Simulation summary

formula, symmetry, case, theory, remark, result, experiment
Ge5SiTi2Zr, "C2, No. 5", -, PET-OMAD-S (machine-learned potential), -, volume per atom 16.0 Å^3/atom, -
Ge2LuPt2, "I4/mmm, No. 139", -, HSE06, -, DOS within ~0.4 eV of EF 0.390 states/eV per atom, -
Cd2HfN4Zr, "P2/m, No. 10", -, HISS+SOC, without LO-TO splitting, highest optical phonon frequency at Γ 667 1/cm, -
vanadium(III) nitride (VN), "I41md, No. 109", -, PET-OMAD-S (machine-learned potential), -, B0 312 GPa, "VN (Fm-3m): bulk modulus = 267.7 GPa (film, from elastic constants measured by line-focus acoustic microscopy)"
orthorhombic vanadia, "Pmmn, No. 59", "[010], [001] shear strain component = +2.25%", PBEsol+DMFT, -, max. long-lived d moment (PM state) 0.036 Bohr magnetons; largest instantaneous d-shell moment m_inst 1.462 Bohr magnetons, -
Al2Mo, "I4/mmm, No. 139", -, HSE06, -, DOS within ~0.2 eV of EF 0.644 states/eV per atom; Fermi velocity averaged over the Fermi surface 3.703 10⁵ m/s, -
CsScSe2, "R-3m, No. 166", -, r2SCAN, without LO-TO splitting, highest optical phonon frequency at Γ 269 1/cm, -
molybdenum(IV) bromide (MoBr4), "C2/m, No. 12", -, HSE06, -, largest atomic spin magnetic moment 0.960 Bohr magnetons, -